Simulation summary

As measured, unstrained Fe5B2Si (tetragonal Cr5B3-type, I4/mcm) has a saturation moment per atom of 1.169 μB (powder, 10 K, M(H) magnetisation). According to DFT-LDA, tetragonal Fe₅B₂Si in I4/mcm, #140 (under biaxial strain of -0.8% in the (001) plane) has a magnetic moment per atom of 1.01 μB per atom.